DFT results

r²SCAN gives ScCu₅Ga₂ (space group P4/mmm) a single-crystal elastic constant C11 of 224 GPa, a single-crystal elastic constant C12 of 42.1 GPa, a single-crystal elastic constant C13 of 111 GPa, a single-crystal elastic constant C33 of 154 GPa, a single-crystal elastic constant C44 of 81.5 GPa and a single-crystal elastic constant C66 of 18.9 GPa. r2SCAN+rVV10 shifted to the HSE06 gap gives CuVO(SeO₃)₂ (space group P2₁/c) a direct absorption onset at α = 1 μm⁻¹ of 2.91 eV, a calculated absorption onset relative to the band gap of 0.01 eV, a direct absorption onset at α = 10 μm⁻¹ of 2.93 eV, an absorption coefficient at 589 nm from direct transitions of 0.00 per μm and a theoretical maximum power conversion efficiency of a 0.5 μm thick solar cell from direct absorption of 3.4 %. r²SCAN gives NiAuIn2 (space group Imm2) a calculated Eg (with SOC) of 0.00 eV. r²SCAN predicts that Ti₁₂Zn₃Sn (space group Pmmm) has a volume per atom of 17 A^3/atom. r²SCAN predicts that La₂Ir₃CuSb₄ (space group P-4m2) has a DOS at the Fermi level of 0.42 per eV per atom. r²SCAN gives Zn₃In₂O₆ (space group P2₁/m) a formation energy per atom of -1.7 eV atom⁻¹. r2SCAN+rVV10 predicts that C₂₈H₃₄CdN₆O₁₀ (space group P-1) has a nitrogen 2p occupation number per atom of 3.7, an occupied N 2p band center relative to the valence band maximum of -4.33 eV, a hydrogen 1s occupation number per atom of 0.6, an occupied H 1s band center relative to the valence band maximum of -5.51 eV, a cadmium 4d occupation number per atom of 10 and an occupied Cd 4d band center relative to the valence band maximum of -5.81 eV. r2SCAN+rVV10 predicts that CsK2TeF (space group P4/mmm) has an ab-plane hole mass of 0.75 m_0 and a hole effective mass along the c axis of 11 m_0. r²SCAN gives Mo₂Rh₅Pt₅ (space group C2/m) a NN Mo–Rh separation of 2.66 Å, a nearest-neighbour Rh–Rh distance of 2.67 Å, a NN Rh–Pt separation of 2.69 Å and a NN Mo–Pt separation of 2.70 Å. r²SCAN predicts that LaPd2Sn3 (space group Pbcm) has a worst-axis ρ0λ of 45.7 ×10⁻¹⁶ Ω m². r²SCAN predicts that TlCrOsO₆ (space group P312) has a DOS at the Fermi level of 0.33 per eV per atom. r2SCAN+U predicts that ZnNiGe₂O₆ (space group C2/c) has a single-crystal elastic constant C44 of 76.0 GPa, a single-crystal elastic constant C55 of 52.9 GPa, a single-crystal elastic constant C66 of 52.7 GPa, a single-crystal elastic constant C15 of 38.0 GPa, a single-crystal elastic constant C25 of 31.4 GPa and a single-crystal elastic constant C35 of 16.1 GPa. r²SCAN gives MgAg3 (space group I4/mmm) a volume per atom of 17 A^3/atom. Measurements on MgAg3 (Pm-3m) find a volume of 17.34 Å³/atom (diffraction). r²SCAN gives Li3CrU2S6 (space group P-1) a 300 K effective density of valence-band states NV of 5.6e+19 cm⁻³, a spacing between the uppermost valence band and the next one of like spin of 0.37 eV and an energy separation between the spin-up and spin-down valence-band maxima of 2.46 eV. r2SCAN+rVV10 shifted to the HSE06 gap gives Na₃PrTb₂Te₆ (space group C2/m) (remark: 4f levels left out) a calculated absorption onset relative to the band gap of 1.01 eV, a direct absorption onset at α = 10 μm⁻¹ of 2.83 eV, an absorption coefficient at 589 nm from direct transitions of 0.00 per μm and a theoretical maximum power conversion efficiency of a 0.5 μm thick solar cell from direct absorption of 5.2 %. HSE gives Lu2NiTiO6 (space group R-3) a calculated lowest direct bandgap of 4.49 eV. r²SCAN gives LaNiRhSnP (space group P4/nmm) a modulus of elasticity in shear of 48.0 GPa, a Young's modulus E of 128 GPa, a Poisson's ratio ν of 0.33, a density of 8.11 g/cc, an incompressibility K of 128 GPa and a universal anisotropy of 0.27. r2SCAN+U predicts that Fe₃OF₇ (space group Cc) has a NN Fe–O separation of 1.89 Å and a NN Fe–F separation of 1.92 Å. r2SCAN+rVV10 predicts that C₄₉H₂₆ (space group P1) has an effective hole mass along a direction tilted 5° from the c axis of 3.1 m_0 and a hole effective mass at 13° from the normal to the ac plane of 14 m_0. r²SCAN predicts that Mg₂MoRh₃ (space group P4/mmm) has an imaginary part of the interband dielectric function at 3 eV of 14 and an imaginary part of the interband dielectric function at 5 eV of 7.2. HSE gives pyrochlore Tb₂Sn₂O₇ (remark: 4f levels left out) a calculated band-gap energy of 4.5 eV. r²SCAN gives Sr₃Cu₂Ge₄ (space group C2/m) an incompressibility of 58 GPa. r²SCAN predicts that Ti6TaSn (space group Amm2) has a formation energy per atom of -0.1 eV atom⁻¹. r²SCAN predicts that Zr2As (space group I4/mmm) has a zirconium 4d occupation number per atom of 3.2, a zirconium 4d band centre (filled states only, Fermi level at zero) of -2.11 eV, an arsenic 4s occupation number per atom of 1.5, an arsenic 4s band centre (filled states only, Fermi level at zero) of -12.00 eV, an arsenic 4p occupation number per atom of 3.7 and an arsenic 4p band centre (filled states only, Fermi level at zero) of -4.17 eV.